Computed values

compound, space group, case, experimental value, theory, remark, result
NbS₂, P4₂/mnm, at a pressure of 2.5 GPa, -, DFT (r2SCAN), -, density of states within about 0.2 eV of the Fermi level 0.510 states/eV per atom
ZrCaSiGeO₇, P1, -, -, DFT (r2SCAN), -, density 4.006 g/cm³; mean distance to the nearest neighbour 1.765 Å; lattice constant a 4.784 Å; lattice constant b 5.584 Å; lattice constant c 5.591 Å; mean distance from Si to its 4 nearest neighbours 1.634 Å
Ca₄N₂BrI, R3̄m, -, -, hybrid DFT (HSE06), -, calculated band gap 3.42 eV
α-Ti, P6₃/mmc, uniaxially strained by -2% along [0001], unstrained Ti (P63/mmc): volume 17.66 Å³/atom (diffraction), GFN1-xTB (tight binding), -, volume 18.1 Å³/atom
CdZn₅Te₆, P31m, -, -, bond-order (force field), -, bulk modulus 53 GPa
AlNb₄C₂P, P6̄m2, -, -, HISS, -, density of states within about 0.2 eV of the Fermi level 0.304 states/eV per atom
TeAt, P1̄, -, -, DFT (LDA), doubtful: this method may have relaxed the cell to another structure than the given one; without LO-TO splitting, highest zone-center phonon frequency 149 cm-1
K2HgSnSe4, I-42m, -, -, DFT (r2SCAN), without LO-TO splitting, highest zone-center phonon frequency 238 cm-1